First-principles data

Compound	Symmetry	System	Functional	Remark	Result	measured
BaTaO3	Pm-3m	-	optB88-vdW	-	DOS within ~0.2 eV of EF 0.246 states/eV per atom	-
V3S4Se2	P-3m1	uniaxial [11-20] strain of +1.5%, laterally clamped	PBE+D3(BJ)	-	calculated bandgap 0.0 eV	-
Li2HCl	R-3m	-	rev-vdW-DF2	-	calculated minimum direct band gap 4.159 eV	-
Ge2N2O	Cmc21	(001) biaxial strain, ε = +1%	DFT (PBE)	-	reciprocal of the direction-averaged inverse hole effective mass 1.630 m_e; strain energy per atom 1.381 meV atom⁻¹; mean biaxial stress (tension positive) 1.910 GPa	-
ordered W0.5Mo0.5SSe	P3m1	(0001) biaxial strain, ε = +3%	PBE0@PBE	-	calculated bandgap 1.7 eV	W0.5Mo0.5SSe (alloy, P63/mmc): optical gap = 1.74 eV (nanostructure, UV-Vis absorbance)
MgSn5O6	P4mm	-	DFT-LDA	doubtful: it includes the strain energy of another functional's geometry	heat of formation -1.7 eV/atom	-
ScRuNi2O6	R3	-	PET-OMat-S (machine-learned potential)	not the ground state	C44 84.52 GPa; Voigt-Reuss-Hill Poisson ratio ν_VRH 0.309; longitudinal wave velocity of the polycrystalline aggregate 7.030 km s⁻¹; polycrystalline transverse sound velocity 3.693 km s⁻¹; elastic Debye temperature θD 555.0 K	-
PtPd3Ge4	Pm	(001) biaxial strain, ε = -3%	MS2	-	DOS within ~0.2 eV of EF 0.307 states/eV per atom	-
CsNC	Amm2	-	DFT (PBEsol)	-	electron band mass 0.69 m_e	-
BAlN2	R3m	-	PET-OMat-S (machine-learned potential)	-	lowest zone-center optical phonon frequency (negative if imaginary) 308.9 cm-1	-
TiPt3Si4	Pm	(001) biaxial strain, ε = -0.75%	PET-MAD-S 1.6 (machine-learned potential)	-	cell volume per atom 15 Å³/atom	-
ordered Hg0.5Zn0.5S0.5Se0.5	R3m	uniaxial strain ∥ [0001]: -2.4%	Stillinger-Weber (force field)	-	lowest zone-center optical phonon frequency (negative if imaginary) 74.96 cm-1	-
ordered Mg0.2Zn0.8S0.8Se0.2	R3m	(10-10) biaxial strain, ε = +1.5%	PBEsol+D3	-	electron band mass 0.17 m_e	-
La2FeScO6	R-3	-1.5% uniaxial strain along [0001]	DFT (PBE)	doubtful: the run may have ended in a false, metastable or unconverged electronic or spin state	cell volume per atom 12 Å³/atom	-
GdScO3	P3m1	-	DFT (PBE)	-	maximum atom-resolved spin moment 6.761 μ_B	-
hexagonal Laves phase TaCr2	-	-	SCAN	-	DOS within ~0.4 eV of EF 0.923 states/eV per atom	-
VHfNbO6	Cm	-	DFT (PBE)	-	cell volume per atom 13 Å³/atom	-
CoPd2Ni3	Amm2	(001) biaxial strain, ε = -2.4%	DFT (PBE)	-	maximum first-shell bond length around palladium 2.682 Å; relative change in the (001) interplanar spacing 3.200 %	-
Al2B2N3Sb	P3m1	-	LAK	-	DOS within ~0.2 eV of EF 0.182 states/eV per atom	-
antifluorite Na2Se	Fm-3m	+2% uniaxial strain along [001]	DFT-LDA	-	strain energy per atom 1.272 meV atom⁻¹; stress along the uniaxial loading direction (positive for tension) 0.835 GPa	-
AlB3N3P	Pmm2	-	r²SCAN+D3(BJ)	-	calculated minimum direct band gap 1.854 eV	-
As2AlB3N6	P3m1	-	r²SCAN+D3(BJ)	-	DOS within ~0.4 eV of EF 0.169 states/eV per atom	-
hexagonal Gd2O3	P-3m1	-	PET-OMat-S (machine-learned potential)	-	compression modulus 137 GPa	Gd2O3 (cubic C-type, Ia-3): bulk modulus = 188 GPa (pressure derivative fixed at 4)
ordered Zn0.5Cd0.5Ga0.5Al1.5O4	R3m	(0001) biaxial strain, ε = +0.75%	DFT-LDA	-	calculated bandgap 2.8 eV	-
ordered Ta0.75Nb0.25C	I4/mmm	uniaxial strain ∥ [100]: -2.25%	BLYP	-	DOS within ~0.2 eV of EF 0.316 states/eV per atom	-
zinc-blende InSb	F-43m	-	DFT (PBE)	-	cell volume per atom 36 Å³/atom	volume = 33.98 Å³/atom (diffraction)
WGeSi	Cmcm	(010) biaxial strain, ε = +1%	DFT (PBEsol)	-	calculated bandgap 0.0 eV	-
Ru2Ir	P-3m1	-	DFT (PBE)	doubtful	intraband plasma frequency ωp (E ∥ c) 7.515 eV	-
ordered MoS1.5Te0.5	P3m1	uniaxial strain ∥ [0001]: -1.5%	DFT-LDA	-	strain energy per atom 0.939 meV atom⁻¹; stress along the uniaxial loading direction (positive for tension) -1.018 GPa	-
AgLiH2O2	Pm	8 GPa	DFT (PBEsol)	-	length of lattice vector a 3.381 Å; unit cell dimension b 3.216 Å; unit cell dimension c 4.965 Å; ρ 4.737 g/cm³; average nearest-neighbour interatomic distance 1.354 Å; minimum first-shell distance around Li 1.853 Å	-
Zn2BiBr	R3m	-	PBE+D3(BJ)	-	cell volume per atom 30 Å³/atom	-
NiBr3	R-3	-	rev-vdW-DF2	-	maximum atom-resolved spin moment 0.653 μ_B	-